Calculated properties

| Crystal | Symmetry | Case | experiment | Method | Result |
|---|---|---|---|---|---|
| Ag3O | No. 164 | - | Ag3O (P-31m): volume = 15.16 Å³/atom (diffraction) | r2SCAN | V/N 14.9 Å^3/atom |
| V2SiO6 | No. 14 | - | - | r2SCAN+U | formation enthalpy -2.53 eV/atom |
| K6Sr2Ti3Ru4TeO24 | No. 166 | - | - | r2SCAN | maximum on-site magnetic moment 1.39 μ_B; μ_0M_s 0.00 T; E(lowest non-FM order) − E(FM) -115 meV per magnetic atom |
| CoPd3Zn4 | No. 139 | double counting: fixed, bands: r2scan, kelvin: 600 | - | r2SCAN+DMFT at 600 K with a fixed double counting | share of the density of states projected onto magnetic ions at the poorer gap edge in dynamical mean-field theory (0 if there is no gap or a wide band sets it) 0.00 % |